Calculated properties

| Crystal | Space group | Method | Elastic constant C33 [GPa] | Elastic constant C44 [GPa] | Elastic constant C66 [GPa] | experiment |
|---|---|---|---|---|---|---|
| perovskite samarium scandate | - | revPBE+D3 | 277 | 84.1 | 102 | - |
| hexagonal close-packed rhenium | - | revPBE+D3 | 728 | 177 | 187 | C33 683.5 GPa (hexagonal, single crystal, 298 K), C44 162.5 GPa (single crystal, 298 K, adiabatic), C66 171.4 GPa (hexagonal, single crystal, 298 K) |
| Ti2GaN MAX phase | - | BLYP | 249 | 102 | 95.7 | - |
| scheelite-type barium molybdate | I41/a, No. 88 | LAK | 91.1 | 30.2 | 36.2 | - |
| perovskite KNiF3 | Pm-3m | BEEF-vdW | 124 | 34.9 | 34.9 | - |
| body-centered cubic barium | - | HSE06 | 11.3 | 10.1 | 10.1 | C44 9.5 GPa (single crystal) |
| HfGeO4 | I41/a | rVV10 | 309 | 75.8 | 102 | - |
| tetragonal WSi2 | I4/mmm | vdW-DF3-opt2 | 534 | 200 | 204 | C33 552.3 GPa, C44 211.6 GPa, C66 217.5 GPa |
| rock-salt yttrium antimonide | - | r2SCAN+D3 | 162 | 28.4 | 28.4 | - |
| Pd | Fm-3m | r2SCAN+D3 | 251 | 84.2 | 84.2 | C44 70.8 GPa (fcc, single crystal) |
| L12 Cu3Au | - | SCAN | 210 | 76.8 | 76.8 | C44 66.3 GPa (fcc, single crystal, ordered) |
| orthorhombic calcium metagermanate perovskite | - | r2SCANh | 365 | 140 | 155 | - |